Crystal; Space group; System; experimental value; Method; Remark; Volume [Å³/atom]
3C-CrBaO3; -; -; -; PET-OMat-S (machine-learned potential); not the ground state; 12.6
Si3Ge2Sn; P3m1; -2.4% biaxial strain in the (10-10) plane; -; GFN1-xTB (tight binding); -; 23.5
AlGa3N4; P3m1; -; -; PET-MAD-S 1.6 (machine-learned potential); -; 11.1
RhCo2; I4/mcm; -; -; PBEsol; -; 12.7
Hf2GeO6; P-3m1; -; -; SevenNet-l3i5 (machine-learned potential); -; 10.4
ZnCdSe2; R3m; -1% (0001) biaxial strain; -; Stillinger-Weber (force field); -; 24.8
ilmenite-type SnMnO3; -; -; volume = 12.02 Å³/atom (diffraction); r2SCAN; -; 12.1
Nb2TaAsO10; Pm; under an applied pressure of 2.5 GPa; -; PBE; -; 14.7
3R-WS2; R3m; under an applied pressure of 1 GPa; WS2 (R3m) at ambient pressure: volume = 17.74 Å³/atom (diffraction); optB88-vdW; -; 18.0
C14 Laves phase Fe2Ti; P63/mmc; -; volume = 13.00 Å³/atom (diffraction); PBE; doubtful; 12.7
Tl2SbCl; P-6m2; -; -; rev-vdW-DF2; -; 30.8
AuMn; C2/m; -1% (100) biaxial strain; -; PBEsol; -; 15.4